Computed values

At the DFT (LDA) level, Ti4Ni4GeSi3 (Pm) (remark: doubtful: it includes the strain energy of another functional's geometry) shows an E<sub>f</sub> of -0.9 eV per atom.
According to DFT (PBEsol), La<sub>3</sub>TiSb<sub>5</sub> (#193) has an atomic volume of 27 A^3/atom.
At the WC level, y-Y<sub>2</sub>Si<sub>2</sub>O<sub>7</sub> ((001) in-plane biaxial strain of +2%) shows a calculated electronic band gap of 5.2 eV.
At the SevenNet-0 (machine-learned potential) level, Cr3Al (Pm-3n) shows an aggregate compressional wave velocity V<sub>P</sub> of 6.567 km s⁻¹, a v<sub>t</sub> (polycrystal) of 3.140 km s⁻¹ and a Debye temperature from elastic constants of 455.4 K.
According to MS1, ZrGaMg<sub>2</sub> (#139) has a density of electronic states g(E) within roughly 0.2 eV on either side of the Fermi level of 0.913 states/eV per atom and an average band velocity magnitude at E<sub>F</sub> of 3.517 10⁵ m/s.
At the PET-MAD-S 1.6 (machine-learned potential) level, ordered Ta<sub>0.75</sub>Nb<sub>0.25</sub>Ru (#139) shows a bulk modulus of 200 GPa.
According to DFT (PBEsol), CaMn2Sb2 (P-3m1) (+1% biaxial strain in the (0001) plane) (remark: not the ground state) has an ε<sub>⊥</sub> (normal to the (0001) plane) of -1.014 %.
At the hybrid DFT (HSE06) level, trigonal Al2LuO6Y (P-3m1, trigonal) (+2% uniaxial strain along [1-100]) shows a calculated electronic band gap of 5.2 eV.
At the rMS-RPBEl level, HfTa<sub>2</sub>AlC<sub>4</sub> (#1) (ordered P1 structure with 58% unlike-atom pairs) shows a density of electronic states g(E) within roughly 0.4 eV on either side of the Fermi level of 0.179 states/eV per atom.
According to hybrid DFT (HSE06), Ta<sub>3</sub>W (#71) has a calculated electronic band gap of 0.0 eV.
At the LAK level, HgCN<sub>2</sub> (#14) ((001) in-plane biaxial strain of -1.5%) shows an optical absorption threshold at 10 per micron of 3.376 eV, a reflectance R at λ = 589 nm of 15.89 %, a RI at 589 nm of 2.326, an Im(ñ) at 589 nm of 0.000, a RI at 193 nm of 2.186 and an Im(ñ) at 193 nm of 1.134.
According to DFT (LDA), Ti6RuPd (Pm-3) has an E<sub>f</sub> of -0.3 eV per atom.
At the DFT (r2SCAN) level, ZrCrAl<sub>6</sub> (#123) shows a total magnetic moment per atom of 0.3 μB/atom.
At the DFT (r2SCAN) level, Cu<sub>3</sub>Co<sub>4</sub>Ru (#8) shows an atomic volume of 12 A^3/atom.
According to DFT (r2SCAN), Al<sub>3</sub>BN<sub>4</sub> (#44) has a CBM effective mass of 0.44 m_0.
According to EAM (force field), Ag<sub>9</sub>Au (#47) has a G<sub>H</sub> of 31.25 GPa, a Hill-averaged Young's modulus of 85.41 GPa, a ν (Hill average) of 0.366, an aggregate compressional wave velocity V<sub>P</sub> of 3.606 km s⁻¹, a v<sub>t</sub> (polycrystal) of 1.656 km s⁻¹ and a Debye temperature from elastic constants of 216.0 K.
At the MACE-MPA-0 (machine-learned potential) level, HgMn<sub>6</sub>Se<sub>7</sub> (#119) (remark: without LO-TO splitting) shows a highest optical phonon frequency at Γ of 196 1/cm.
At the WC level, ordered Ba<sub>0.25</sub>Sr<sub>0.75</sub>AuSn (#12) (remark: doubtful: it includes the strain energy of another functional's geometry) shows an E<sub>f</sub> of -0.7 eV per atom.
According to DFT (r2SCAN), CoCu3 (Cmcm) (spins 90° spiral) has a density of electronic states g(E) within roughly 0.4 eV on either side of the Fermi level of 0.569 states/eV per atom and a largest single-site spin moment (m<sub>max</sub>) of 1.800 Bohr magnetons.
According to vdW-DF3-opt1, Se (#166) has an atomic volume of 25 A^3/atom. In experiments on Se (P21/c), the volume is 29.81 Å³/atom (299 K, diffraction).
At the DFT (r2SCAN) level, PbSrPBr (#160) (in the unit cell of BaSrPBr) shows a bulk modulus of 15 GPa.
According to DFT (PBEsol), FeCu<sub>2</sub>Pt<sub>2</sub>Pd<sub>4</sub> (#44) has an atomic volume of 14 A^3/atom.
At the RPA@r²SCAN level, Pt2CuZn (Fm-3m) (remark: doubtful: it includes the strain energy of another functional's geometry) shows an E<sub>f</sub> of -0.4 eV per atom.
At the SevenNet-0+D3(BJ) (machine-learned potential) level, C<sub>2</sub>H<sub>9</sub>N<sub>4</sub>O<sub>4</sub>Bi (#9) shows a bulk modulus of 22 GPa.
At the DFT (PBEsol) level, Zn<sub>2</sub>V<sub>3</sub>MnO<sub>8</sub> (#166) ((0001) in-plane biaxial strain of +0.75%) shows a length of lattice vector a of 5.866 angstrom, a cell length c of 14.78 angstrom, a ρ of 5.276 g/cc, an average nearest-neighbor distance of 1.976 angstrom, a minimum first-shell distance around V of 1.999 angstrom and a longest center-to-vertex distance in the V coordination polyhedron of 2.018 angstrom.
At the DFT (LDA) level, SbTeSe<sub>4</sub> (#5) (remark: doubtful: it includes the strain energy of another functional's geometry) shows an energy per atom referenced to the P2/m atomic arrangement of 1.304 meV/atom.
According to MS-B86bl, B<sub>5</sub>Al<sub>3</sub>N<sub>4</sub>As<sub>4</sub> (#160) (remark: doubtful: it includes the strain energy of another functional's geometry) has an E<sub>f</sub> of -0.1 eV per atom.
According to DFT (r2SCAN), AuAlTe<sub>2</sub> (#122) (remark: without LO-TO splitting) has a highest optical phonon frequency at Γ of 312 1/cm.
At the DFT (r2SCAN) level, Al<sub>4</sub>NP<sub>2</sub>As (#6) (remark: without LO-TO splitting) shows a highest optical phonon frequency at Γ of 626 1/cm.
According to DFT (LDA), α-MoTe<sub>2</sub> ((11-20) in-plane biaxial strain of -0.75%) has an atomic volume of 24 A^3/atom. Measurements on unstrained MoTe2 (P63/mmc) find a volume of 24.96 Å³/atom (diffraction).
At the PET-OMAD-S (machine-learned potential) level, CsGeBiI<sub>6</sub> (#149) shows a bulk modulus of 9 GPa.
At the optPBE-vdW level, Y<sub>5</sub>N (#166) shows an atomic volume of 27 A^3/atom.